WC gives MnZn3 [Pm-3m] (remark: not the ground state) a net magnetic moment of 0.58 μB/atom.
GGA-PBEsol predicts that LiPdIn2 [Fm-3m] has an elastic constant C44 of 58.47 GPa, a Poisson's ratio (Hill average) of 0.328, a longitudinal speed of sound in a polycrystal of 3.894 km/s, a transverse speed of sound in a polycrystal of 1.969 km/s and an elastic Debye temperature of 254.2 K.
PET-MAD-S 1.6 (machine-learned potential) gives Pb3HgVP4 [P-43m] a formation energy of 0.17 eV/atom.
GGA-PBEsol gives SiSn [Fmmm] ((010) biaxial strain, ε = -2.4%) a lattice constant a of 4.032 Å, a lattice constant b of 10.17 Å, a lattice constant c of 10.73 Å, a density of 4.433 g/cm³, a mean distance to the nearest neighbour of 2.488 Å and a shortest distance from Sn to its first shell of neighbours of 2.599 Å.
PBE+D3(BJ) gives WVS2Se2 [P3m1] ((0001) biaxial strain, ε = -1%) a net magnetic moment of 0.13 μB/atom.
r²SCAN0 gives Sr3HfTi2O9 [P4/mmm] (at 16 GPa) a calculated smallest direct gap of 4.720 eV.
rev-vdW-DF2 gives AlAs [P63/mmc] a volume of 27.2 Å³/atom. When AlAs (F-43m) is measured, the volume is 22.67 Å³/atom (diffraction).
GGA-PBEsol gives SnSi5 [Imm2] a calculated smallest direct gap of 0.488 eV.